DFT results

Crystal, Symmetry, Theory, Bulk modulus [GPa], lab value
Al3C2Si, P63/mmc, DFT-PBEsol, 125, -
NaCl-type stannous selenide, -, DFT-PBE, 49, "SnSe (GeS-type orthorhombic (Phase I), Pnma): bulk modulus 39.8 GPa (powder, 300 K, EOS fit to synchrotron XRD P-V data)"
fcc palladium, -, DFT-PBE, 170, "bulk modulus 189 GPa (fcc, 293 K, adiabatic)"
tetragonal SnSi₁₁, "P-4m2, tetragonal", DFT-PBEsol, 88, -
monoclinic SnAl₂Mg₃O₈, "Cm, monoclinic", MACE-MPA-0 (machine-learned potential), 161, -
tetragonal niobium diphosphide (NbP₂), "I4/mmm, tetragonal", MACE-MPA-0 (machine-learned potential), 223, -
3R-indium(II) selenide, -, PBE+D3(BJ), 27, "bulk modulus 24 GPa (γ, single crystal, single-crystal XRD)"
trigonal HgCd₂S₂Te, "P3m1, trigonal", Stillinger-Weber (force field), 53, -